Computed values

| Crystal | Space group | Case | Method | Remark | Theoretical Eg (direct) [eV] | experimental value |
|---|---|---|---|---|---|---|
| ErPO4 | I4_1/amd, no. 141 | - | vdW-DF-cx | 4f levels left out | 6.13 | - |
| iridarsenite (IrAs2) | P21/c | - | B3LYP | - | 1.69 | - |
| zabuyelite (Li2CO3) | C2/c | - | vdW-DF3-opt2 | - | 5.16 | optical gap = 7.5 eV (roughly, between 7.1 and 7.6 eV by the onset's assumed shape, at 295 K, by reflection electron energy loss spectroscopy) |
| spinel ZnCr2O4 | - | on the r2SCAN+U structure | r2SCAN0 | - | 6.11 | - |